First-principles data

## Cd$_7$Se$_6$Te [R3m, rhombohedral]
DFT-PBEsol results
calculated energy band gap: 0.00 eV

## NiIrSrP$_2$ [I$\bar{4}$m2, tetragonal]
MACE-MPA-0 (machine-learned potential) results
mean atomic volume: 18.2 Å³ per atom

## SnAl$_2$S [I$\bar{4}$2d, tetragonal]
PET-MAD-S 1.6 (machine-learned potential) results
Hill shear modulus: 24.63 GPa
Young's modulus E in the Hill approximation: 63.24 GPa
C11: 64.16 GPa
C12: 37.29 GPa
C13: 39.32 GPa
C33: 82.02 GPa

## PbSn$_2$Ta$_3$Se$_6$ [P$\bar{6}$2m, hexagonal]
r2SCAN+SOC results
average DOS within approximately ±0.4 eV of the Fermi level: 0.407 states/eV per atom
ΔH$_{mix}$ relative to TaSnSe$_2$ (P$\bar{6}$m2) and TaPbSe$_2$ (P$\bar{6}$m2): 4.481 meV/atom

## GeSi3 [Cmcm], -2.25% biaxial strain in the (001) plane, other dimensions held
DFT-PBEsol results
strain-induced change in total energy: 14.90 meV/atom
mean in-plane normal stress in the tension-positive convention: -5.385 GPa

## ordered Sn$_{0.4}$Si$_{0.2}$Ge$_{0.4}$ [R3m, rhombohedral]
GFN1-xTB (tight binding) results
mean atomic volume: 27.0 Å³ per atom

## RuW$_2$Ti [Immm, orthorhombic]
DFT-PBEsol results
average DOS within approximately ±0.2 eV of the Fermi level: 0.608 states/eV per atom
mean magnitude of the group velocity on the Fermi surface: 5.318 10⁵ m/s
Hill shear modulus: 126.9 GPa
Young's modulus E in the Hill approximation: 329.3 GPa
unscreened plasma energy averaged over polarisation directions: 5.912 eV
bulk resistivity × MFP, directional mean: 8.816 10⁻¹⁶ Ω m²

## Mn$_4$PdCo$_3$ [Im$\bar{3}$m, cubic]
hybrid DFT (HSE06) results
average DOS within approximately ±0.2 eV of the Fermi level: 0.660 states/eV per atom
spin polarisation in the vicinity of the Fermi level: -64.99 %
maximum spin magnetic moment on a single atom: 4.136 μ_B

## SnCa$_2$O$_4$ [Pbam, orthorhombic], -3% biaxial strain in the (001) plane
HISS results
frequency of the lowest Γ-point optical mode (negative values denote imaginary frequencies): 116.4 cm-1

## ZrScLa$_2$P$_4$ [P2/m, monoclinic]
OFR2 results
average DOS within approximately ±0.2 eV of the Fermi level: 0.253 states/eV per atom

## VAlGaInAs$_4$ [Pm, monoclinic], +2.4% uniaxial strain along [100]
DFT (r2SCAN) results
frequency of the lowest Γ-point optical mode (negative values denote imaginary frequencies): 46.00 cm-1

## ordered TiGe$_{0.5}$Si$_{1.5}$ [Pmm2, orthorhombic]
DFT (LDA) results
mean atomic volume: 14.0 Å³ per atom

## Sr3Sc2Ag2O5Se2 [I4/mmm]
DFT (LDA) results
calculated smallest direct gap: 1.152 eV
experimental value: band gap 2.4 eV (polycrystal, 295 K, diffuse reflectance)

## AlIrHfSr [F$\bar{4}$3m, cubic]
DFT-PBEsol results
remark: without LO-TO splitting
top zone-centre optical mode: 269 cm-1

## Nb3W3Mo3Mn2Fe [Imm2]
hybrid DFT (HSE06) results
remark: doubtful
net spin moment: 0.47 μB per atom

## H$_2$InCl$_5$ [P1, triclinic]
DD-r2SCANH results
calculated smallest direct gap: 6.925 eV